Computed values

Formula, Space group, System, Functional, Remark, Result, lab value
LiO2Cl, P4_2/ncm, -, HSE06+D3, -, length of lattice vector a 4.694 angstrom; c-axis lattice parameter 10.20 angstrom; ρ 2.200 g/cm3; average nearest-neighbour interatomic distance 1.657 angstrom; mean interlayer d-spacing 5.098 angstrom, "a = 4.722, c = 10.298 Å (293 K, diffraction)"
Pt3Cu2Al3 intermetallic, P4mm, -, DFT-r2SCAN, -, volume per atom 14 Å3/atom, -
TaS5 (tantalum sulfide), P2_1/m, -, rVV10, -, volume per atom 22 Å3/atom, -
CuMoO4-III, P-1, "(100) surface, 13.9 Å film", DFT-PBEsol, not the ground state, magnetic moment per atom 0.0 μB/atom, -
ZrMn6Ge6 (zirconium manganese germanide), P6/mmm, -, DFT-r2SCAN, -, mean density of states in a window of roughly ±0.4 eV centred on EF 0.365 states/eV per atom; spin polarization near EF 0.68 %; maximum atom-resolved spin moment 2.492 μ_B, "ordered moment = 2.06 μB (for Mn, 300 K, neutron powder diffraction)"
La5Pd5Zn2 intermetallic, C2/m, "neutral Zn vacancy, 36-atom host supercell, chemical potentials taken from the elemental phases", DFT-HSE06, doubtful: it includes the strain energy of another functional's geometry, E_f 0.7 eV, -
Cu2AgInTiSe4, P-42m, -, DFT-r2SCAN, -, calculated E_gap 1.3 eV, -
Ca3V2O8 (calcium vanadium oxide), C2/m, -, DFT-HSE06, -, calculated widest gap in the density of states around EF 5.165 eV; calculated E_LUMO − E_HOMO 5.165 eV, "Ca3V2O8 (R3c): optical gap = 3.5 eV (fundamental absorption boundary, optical absorption)"